DFT results

Experimentally, unstrained SnO2 (P42/mnm) has a volume of 11.91 Å³/atom (diffraction). According to LDA, tetragonal rutile SnO2 (-3% uniaxial strain along [001]) has a cell volume per atom of 11.6 Å3/atom. According to PBEsol, Li3BiS3 (space group R3c) has a cell volume per atom of 19.1 Å3/atom. At the PBEsol level, In2AlAs3 (space group Imm2, orthorhombic) shows a cell volume per atom of 26.3 Å3/atom. At the PET-OMAD-S (machine-learned potential) level, TaWMo2 (space group P2/m, monoclinic) (+2% biaxial strain in the (001) plane) shows a cell volume per atom of 16.2 Å3/atom. At the PBE level, GeSi5N8 (space group Pm, monoclinic) (-1.5% biaxial strain in the (001) plane) shows a cell volume per atom of 10.7 Å3/atom. According to PBE, Ge3Si5C5Sn3 (space group R3m, rhombohedral) has a cell volume per atom of 16.7 Å3/atom. At the PBE level, Pb2P2S7 (space group C2) (remark: doubtful: it relaxed to a cell whose proportions differ from the given one's by over 8%) shows a cell volume per atom of 27.4 Å3/atom. When CdS (P63mc) is measured, the volume is 25.12 Å³/atom (diffraction). According to PBEsol+D3(BJ), wurtzite CdS (space group P63mc) has a cell volume per atom of 23.8 Å3/atom. According to PBEsol, MgCd2Hg3Te6 (space group P3m1, trigonal) has a cell volume per atom of 34.3 Å3/atom. At the PBEsol level, Sr2PbZrO6 (space group P4/mmm) (at 3 GPa) shows a cell volume per atom of 14.3 Å3/atom. According to PBEsol, Sr3Nb2SnO9 (space group P-3m1, trigonal) has a cell volume per atom of 13.2 Å3/atom. Experiment gives BiFeO3 (R3c) at ambient pressure a volume of 12.46 Å³/atom (298 K, diffraction). According to PBE, rhombohedral BiFeO3 (space group R3c) (at 4 GPa) has a cell volume per atom of 12.3 Å3/atom. According to PET-OMAD-S (machine-learned potential), TaNbC2 (space group P4/mmm, tetragonal) has a cell volume per atom of 11.0 Å3/atom. According to PBE, GeCO4 (space group P4/nbm, tetragonal) has a cell volume per atom of 8.1 Å3/atom. At the vdW-DF2 level, PtAg3 (space group Pm-3m, cubic) shows a cell volume per atom of 19.4 Å3/atom. According to PET-MAD-S 1.6 (machine-learned potential), W4MoN5 (space group Cm, monoclinic) (+2% uniaxial strain along [100]) has a cell volume per atom of 10.2 Å3/atom. In experiments on unstrained Ta2O5 (Pmmm), the volume is 12.73 Å³/atom (diffraction). According to PBEsol, B-Ta2O5 (space group C2/c, monoclinic) (-1.2% biaxial strain in the (001) plane) has a cell volume per atom of 11.8 Å3/atom. At the PBEsol level, K2CoPdF6 (space group P4/mmm, tetragonal) shows a cell volume per atom of 14.3 Å3/atom. At the PBEsol level, TiSi3O8 (space group C2, monoclinic) shows a cell volume per atom of 17.4 Å3/atom. At the LDA level, Pb2TiMnO6 (space group P4/mmm, tetragonal) (-0.8% uniaxial strain along [110]) shows a cell volume per atom of 11.3 Å3/atom. According to PET-OMat-S (machine-learned potential), Ca3Ag3P2As (space group P-6, hexagonal) (-2% uniaxial strain along [1-100]) has a cell volume per atom of 20.6 Å3/atom. At the PBEsol level, Sn2GeSi3N8 (space group Pm, monoclinic) (-3% biaxial strain in the (001) plane) shows a cell volume per atom of 12.1 Å3/atom. At the PET-MAD-S 1.6 (machine-learned potential) level, Zr3WMo2N6 (space group P3m1, trigonal) (at 5 GPa) shows a cell volume per atom of 11.0 Å3/atom. At the PET-OMAD-S (machine-learned potential) level, BeCd3S3Se (space group R3m) shows a cell volume per atom of 22.8 Å3/atom.